Calculations on TaNb₆Pd in Pm3̄ with hybrid DFT (HSE06) yield a volume of 17.7 Å³ per atom. With mBEEF, we obtain for Nb₂VMo in P4/mmm a volume of 15.9 Å³ per atom. Calculations on Sn₃Ge₂Si₇ in Cm with DFT (r2SCAN) yield a volume of 23.7 Å³ per atom. Calculations on Mg2Hg2TeSe3 in Fmm2 with MS0 yield a volume of 29.2 Å³ per atom. With SevenNet-0 (machine-learned potential), we obtain for Sr₂GeAl₇ in P4̄m2 a volume of 22.3 Å³ per atom. Calculations on LiSnN in P6₃mc with vdW-DF-cx yield a volume of 15.5 Å³ per atom. With rVV10, we obtain for hexagonal GeSe a volume of 25.4 Å³ per atom. In the lab, GeSe (Pnma) shows a volume of 22.57 Å³/atom (diffraction). Calculations on CsBeBr3 in Cmc21 with PET-OMat-S+D3(BJ) (machine-learned potential) (remark: doubtful: it relaxed to a cell whose proportions differ from the given one's by over 8%) yield a volume of 32.3 Å³ per atom. Calculations on Mn₅FeAl₃ in Fmm2 with PET-OMat-S (machine-learned potential) yield a volume of 11.5 Å³ per atom. With DFT (r2SCAN), we obtain for BaAu₂AgZn₂ in C2/m a volume of 22.1 Å³ per atom. With DFT-PBEsol, we obtain for Cd₂Hg₄TeS₃Se₂ in P1 a volume of 27.7 Å³ per atom. With DFT-PBEsol, we obtain for cubic VFeSb a volume of 15.6 Å³ per atom. Calculations on BeHg2Zn2Se5 in I-4m2 with vdW-DF-cx yield a volume of 23.9 Å³ per atom. With DFT-PBEsol, we obtain for Cu₃PS₄ in Pmn2₁ a volume of 16.7 Å³ per atom. Measurements on Cu3PS4 (Pmn21) find a volume of 17.52 Å³/atom (diffraction). With r2SCAN+SOC, we obtain for HgZn4Te5 in I-4m2 a volume of 29.8 Å³ per atom. With MACE-MPA-0 (machine-learned potential), we obtain for Ta2MoCu6Al3 in Cmmm a volume of 13.5 Å³ per atom. Calculations on Ag₃Al in Cmmm with r2SCAN+SOC yield a volume of 16.7 Å³ per atom. Calculations on Cs₄Cu₃AgPo₄ in I4̄2m with r2SCAN+D3(BJ)-ATM yield a volume of 34.8 Å³ per atom. With r2SCAN-L, we obtain for NbZrTa₂Ge₂ in I4mm a volume of 18.1 Å³ per atom. With DFT (r2SCAN), we obtain for TaRhNi in P6₃/mmc a volume of 13.8 Å³ per atom. Calculations on Ga₂B₄As₃N₃ in P3m1 with DFT (r2SCAN) yield a volume of 11.6 Å³ per atom. Calculations on Pb₃SiCl₂ in C2/m with HISS yield a volume of 30.3 Å³ per atom. Calculations on NaSr₂TlCl₆ in R3 with vdW-DF2 yield a volume of 33.0 Å³ per atom. With SevenNet-l3i5+D3(BJ) (machine-learned potential), we obtain for Sn₃S₂Se₄ in P3m1 (+1% uniaxial strain along [0001]) a volume of 25.2 Å³ per atom. With PET-OMat-S (machine-learned potential), we obtain for CrMo₄ in R3̄m a volume of 15.0 Å³ per atom. With MACE-MPA-0+D3(BJ) (machine-learned potential), we obtain for TlIn₃H₄S₄ in P1 (remark: doubtful: it relaxed to a cell whose proportions differ from the given one's by over 8%) a volume of 24.6 Å³ per atom. Calculations on Zr₃Ti₃Ge₂Sb in P6̄2m with DFT-PBEsol yield a volume of 18.4 Å³ per atom. Calculations on LaFe₂P₂ in I4/mmm (at 6 GPa) with DFT-PBEsol yield a volume of 14.6 Å³ per atom. With optB86b-vdW, we obtain for Li₃VO₄ in I4̄2m a volume of 10.6 Å³ per atom. Measurements on Li3VO4 (Pmn21) find a volume of 10.65 Å³/atom (diffraction). Calculations on Sc₄RuAg₃ in P4/mmm with DFT-PBEsol yield a volume of 18.4 Å³ per atom. With optB86b-vdW, we obtain for ordered Mo₀.₅W₀.₅Ge₂ in Cmmm a volume of 15.2 Å³ per atom. Calculations on HfNb₃P₂ in I4mm with PET-OMAD-S (machine-learned potential) yield a volume of 16.1 Å³ per atom.